Computed values

As measured, Al4CO4 (Cmc21) has a volume of 12.46 Å³/atom (diffraction). LAK predicts that Al4CO4 [Cmc21] has an average volume per atom of 12.5 Å^3/atom.
PBEsol predicts that RbCoS2 [R-3m] has an arithmetic mean of the Voigt and Reuss shear moduli of 42.75 GPa, a Young's modulus (Voigt–Reuss–Hill average) of 107.5 GPa, a C11 of 154.0 GPa, a C12 of 46.20 GPa and a C13 of 39.16 GPa.
r2SCAN gives CaMg$_2$S$_3$ [C2/c] a directional harmonic mean hole mass ⟨1/m$_h$*⟩⁻¹ of 0.561 m_e and an energy relative to the ordered Immm structure of -1.433 meV/atom.
r2SCAN predicts that La2Zn3Ag5 [C2] has a unit-cell edge length a of 11.05 Å, a cell parameter along the b axis of 6.647 Å, a length of lattice vector c of 5.831 Å, a D$_{calc}$ of 7.860 g/cc, an avg. NN distance r$_{NN}$ of 2.727 Å and a conventional unit-cell parameter β of 90.33 deg.
HSE06 gives Zr$_2$IrAu [Pmc2$_1$] a ΔH$_f$ of -0.83 eV per atom.
r2SCAN gives Al$_5$PBi$_2$Sb$_2$ [I$\bar{4}$m2] a m$_e$* of 0.10 m_e.
MACE-MPA-0 (machine-learned potential) gives LiCu$_2$TaSeS$_3$ [C2] a ΔH$_f$ of -0.78 eV per atom.
LDA predicts that WVSSe2Te [P3m1] has a density of states N(E) averaged over approximately E$_F$ ± 0.4 eV of 0.452 states/eV per atom, a spin polarisation near the Fermi level of -7.83 % and a maximum local spin moment of 0.688 μ_B.
Experimentally, Na2TeO4 (Pbcn) has a volume of 13.22 Å³/atom (diffraction). SevenNet-0 (machine-learned potential) predicts that Na2TeO4 [I4/mmm] has an average volume per atom of 13.5 Å^3/atom.
r2SCAN gives MgPb$_3$SnTe$_5$ [R$\bar{3}$m] (R3m site ordering, fraction of unlike pairs = 14%) a calculated VBM–CBM gap of 0.62 eV.
HSEsol gives Sr2Pt3LiSb4 [P-4m2] a calculated VBM–CBM gap of 0.00 eV.
HSE06 gives NiAg$_6$ [I4/mmm] (remark: doubtful: the cells may differ in a second way, such as a distortion that only some of them made, so their differences needn't come from the stated change) a ΔH$_f$ of 0.11 eV per atom.
PBEsol predicts that LaBiIn$_2$O$_6$ [Pmn2$_1$] (-0.5% isotropic strain within the (010) plane) has an average volume per atom of 13.7 Å^3/atom.
DSH gives PbCd$_4$Te$_5$ [Imm2] a calculated minimum direct band gap of 2.347 eV.
mBJ predicts that HfZr3O8 [P-4m2] has a m$_e$* of 1.17 m_e.
PBEsol gives TlNiAlF$_6$ [P312] ((0001) in-plane biaxial strain of +3.6%, no out-of-plane cell relaxation) (remark: doubtful) a m$_e$* of 5.35 m_e.
In the lab, InGaSe2 (I4/mcm) at ambient pressure shows a = 8.051, c = 6.317 Å (X-ray diffraction). r2SCAN predicts that TlSe-type InGaSe$_2$ (at a pressure of 2 GPa) has a unit-cell edge length a of 7.928 Å, a length of lattice vector c of 6.258 Å, a D$_{calc}$ of 5.783 g/cc, an avg. NN distance r$_{NN}$ of 2.598 Å, a smallest first-neighbour distance of selenium of 2.421 Å and a distance from Se to its farthest first-shell neighbor of 2.421 Å.
r2SCAN predicts that MgLa$_3$Ru [Pm$\bar{3}$m] (+0.5% isotropic strain within the (001) plane) has an average volume per atom of 34.0 Å^3/atom.
HSE06 gives MgCdHg$_2$Se$_4$ [P3m1] an average volume per atom of 28.6 Å^3/atom.
WC gives ScF$_3$ [P6$_3$/mmc] (keeping the YF$_3$ lattice) (remark: doubtful) a m$_e$* of 4.45 m_e.
r2SCAN gives Ga$_6$AlN$_2$As$_5$ [Cm] (-2.4% strain applied along the [010] axis) a calculated minimum direct band gap of 0.258 eV.
PBEsol gives Cu$_4$Ag$_2$Al$_9$ [C2/m] (+0.75% strain applied along the [010] axis) an average volume per atom of 14.8 Å^3/atom.
PBEsol gives Ti$_3$Si$_4$C$_7$ [R3m] (at a pressure of 4.5 GPa) a median of the optical transition energies of 3.677 eV.
PBEsol gives Au2CuPbTe4 [I-42m] a C33 of 62.32 GPa, a C44 of 16.88 GPa, a Hill-averaged Poisson ratio of 0.402, a longitudinal wave speed c$_L$ in a polycrystal of 2.964 km s⁻¹, a polycrystalline transverse sound velocity of 1.198 km s⁻¹ and an elastic-constant Debye temperature T$_D$ of 129.4 K.
LDA gives TeF$_6$ [Im$\bar{3}$m] (at a pressure of 6 GPa) an average volume per atom of 14.1 Å^3/atom.
r2SCAN predicts that Sr2HfS4 [Pbam] has an average volume per atom of 25.0 Å^3/atom.
HSE06+BSE gives NaAu3ZrSe2S2 [Cmm2] a median of the optical transition energies of 4.222 eV.
MACE-MPA-0 (machine-learned potential) gives MgZr$_3$C [Pm$\bar{3}$m] a ΔH$_f$ of -0.31 eV per atom.
HSE06 predicts that Fe2CrCSn [P4/mmm] (+2% biaxial strain in the (001) plane, other dimensions held) has a density of states N(E) averaged over approximately E$_F$ ± 0.2 eV of 0.272 states/eV per atom, a spin polarisation near the Fermi level of 9.84 % and a maximum local spin moment of 2.431 μ_B.
MACE-MPA-0 (machine-learned potential) gives LaPd$_2$Zn$_2$ [I4/mmm] an average volume per atom of 19.9 Å^3/atom.
HSE06 predicts that SrFeBi$_2$O$_6$ [R3] has a calculated VBM–CBM gap of 0.43 eV.
HSE06 gives BaCaAl4O8 [Pm] a smallest first-neighbour distance of calcium of 2.461 Å and a distance from Ca to its farthest first-shell neighbor of 2.935 Å.